First-principles data

According to SCAN, PbSi2N4 (Cc) has a directional harmonic mean hole mass ⟨1/mh*⟩⁻¹ of 1.163 m₀.

According to PBE+D3(BJ), LiH4BiO4 (P2/m) has a directional harmonic mean hole mass ⟨1/mh*⟩⁻¹ of 1.129 m₀.

According to DFT-LDA, B20 MnSi (ε_biax = -1.5% in the (001) plane) has a net spin moment of 0.3 Bohr magnetons per atom. Experiment gives unstrained MnSi (P213) a saturation moment per atom of 0.2 μB (magnetization measurement).

According to DFT (PBEsol), Mg2Zn5O7 (Cm, #8) (ε_biax = -1.2% in the (001) plane) has a directional harmonic mean hole mass ⟨1/mh*⟩⁻¹ of 0.647 m₀, an E_strained − E_unstrained of 2.505 meV/atom and a ⟨σ∥⟩ (tension positive) of -2.635 GPa.

According to PET-OMat-S+D3(BJ) (machine-learned potential), 1T-HfSe2 (P-3m1) (-1.5% biaxial strain in the (0001) plane) has an E_strained − E_unstrained of 4.870 meV/atom and a ⟨σ∥⟩ (tension positive) of -2.115 GPa.

At the r2SCAN meta-GGA level, LiMg14Hf (Amm2, #38) shows a density of electronic states g(E) within roughly 0.4 eV on either side of the Fermi level of 0.454 states/eV per atom.

At the DFT (PBE) level, HgMg7S6Se2 (Cm, #8) shows a directional harmonic mean hole mass ⟨1/mh*⟩⁻¹ of 0.720 m₀.

According to DFT (PBEsol), Si2CGe (I-42d, #122) (ε_biax = +0.75% in the (100) plane) has a unit cell dimension c of 9.691 angstrom, a ρ of 3.882 g/cm^3, a mean distance to the closest neighbouring atom of 2.053 angstrom, a minimum distance from Ge to its nearest neighbors of 2.370 angstrom, a longest center-to-vertex distance in the Ge coordination polyhedron of 2.372 angstrom and an out-of-plane strain normal to (100) of -0.568 %.

According to DFT (PBEsol), half-Heusler MgAuSn (F-43m) (+1.2% uniaxial strain along [110]) has a volume of 22 Å³ per atom. When unstrained MgAuSn (F-43m) is measured, the volume is 21.95 Å³/atom (diffraction).

At the HSE06@PBE level, TaNbO5 (P21/m) (+3% biaxial strain in the (001) plane, other dimensions held) shows a theoretical VBM–CBM gap of 3.5 eV.

At the HSE06@PBE level, h-BN (P63/mmc) (-2% biaxial strain in the (0001) plane) shows a theoretical VBM–CBM gap of 5.0 eV. In the lab, unstrained BN (hexagonal, P63/mmc) shows a band gap of 6.4 eV (approximate).

At the DFT (PBE) level, CoPd3GeSi3 (Pm, #6) (at 8 GPa) shows a density of electronic states g(E) within roughly 0.2 eV on either side of the Fermi level of 0.285 states/eV per atom.

According to DFT (PBE), OsSi (Pm-3m) has a volume of 13 Å³ per atom. As measured, OsSi (P213) has a volume of 13.22 Å³/atom (diffraction).

At the MACE-MPA-0 (machine-learned potential) level, FeCoPdNi (Pmmm, #47) shows a G_Hill of 90.76 GPa, a VRH-averaged elastic modulus E of 233.3 GPa, a polycrystalline Poisson's ratio ν (Hill average) of 0.285, an isotropic aggregate VP of 5.707 km s⁻¹, an isotropic aggregate VS of 3.128 km s⁻¹ and a θD from the mean sound velocity of 447.1 K.

According to HSE06@PBE, Si2CO6 (C2, #5) has a theoretical direct gap Eg,dir of 8.415 eV.

At the HSE06 hybrid DFT level, a sheet of Bi3Sb3Se2STe6 shows a theoretical direct gap Eg,dir of 1.599 eV.

According to DFT (PBE), TaRu2Al (P4/mmm, #123) ([100] axis strained uniaxially by -0.75%) has a volume of 15 Å³ per atom.

At the DFT-LDA level, GaAlSb2 (R3m) (-2.25% uniaxial strain along [0001], other dimensions held) shows an E_strained − E_unstrained of 5.097 meV/atom and a uniaxial stress (tension positive) of -2.623 GPa.

According to DFT (PBEsol), vacancy-ordered double perovskite Cs2SnI6 (ε_biax = +1.5% in the (001) plane) has an E_strained − E_unstrained of 0.668 meV/atom and a ⟨σ∥⟩ (tension positive) of 0.173 GPa.

At the DFT (PBE) level, HfZrO4 (C2/m, #12) (ε_biax = -1% in the (010) plane) shows a volume of 11 Å³ per atom.

According to DFT (PBE), Rb3CuO2 (R-3c, #167) (sheared by +2.25% between the [0001] and [11-20] axes) has a mean distance to the closest neighbouring atom of 2.361 angstrom, a minimum distance from Cu to its nearest neighbors of 1.820 angstrom and a longest center-to-vertex distance in the Cu coordination polyhedron of 1.820 angstrom.

At the DFT (PBE) level, Pd2BiSn (P-6m2) shows a ρ of 10.21 g/cm^3, a mean distance to the closest neighbouring atom of 2.807 angstrom, an a-axis length of 4.184 angstrom, a unit cell dimension c of 5.801 angstrom and an average nearest-neighbor distance at the 6-coordinate Sn site of 2.796 angstrom.

According to DFT (PBE), Cu6InBi (Pmm2, #25) (ε_biax = +3.6% in the (001) plane) has a longest center-to-vertex distance in the In coordination polyhedron of 2.991 angstrom and an out-of-plane strain normal to (001) of -4.830 %.

At the MACE-MPA-0 (machine-learned potential) level, Hf2CoIr3Si4 (C222, #21) shows a volume of 15 Å³ per atom.

At the MACE-MPA-0+D3(BJ) (machine-learned potential) level, TiSiO4 (Cmmm, #65) (ε_biax = +2% in the (001) plane) shows an E_strained − E_unstrained of 9.641 meV/atom and a ⟨σ∥⟩ (tension positive) of 8.154 GPa.

At the DFT (PBE) level, Cs2Ge2Cl3Br3 (P-4m2, #115) shows a theoretical direct gap Eg,dir of 0.879 eV.

At the DFT (PBEsol) level, La2ZnTiO6 (R-3, #148) (ε_biax = -3% in the (0001) plane) shows a volume of 12 Å³ per atom. When unstrained La2ZnTiO6 (P21/c) is measured, the volume is 12.33 Å³/atom (diffraction).

At the DFT (PBEsol) level, L12 AuPd3 (Pm-3m) (remark: without LO-TO splitting) shows a maximum zone-center phonon frequency (no LO-TO splitting) of 211 cm-1.

According to DFT (PBE), Sb2SiO5 (Cmc21, #36) has an enthalpy of formation of -1.8 eV/atom.

At the DFT (PBEsol) level, Ba2PbSnO6 (P4/mmm) (+1% uniaxial strain along [110]) shows a volume of 15 Å³ per atom.

At the optB88-vdW level, PNbS4 (P-6m2, #187) shows a density of electronic states g(E) within roughly 0.2 eV on either side of the Fermi level of 0.623 states/eV per atom.

At the revTPSS level, InScB2S6 (R-3, #148) shows a theoretical VBM–CBM gap of 1.4 eV.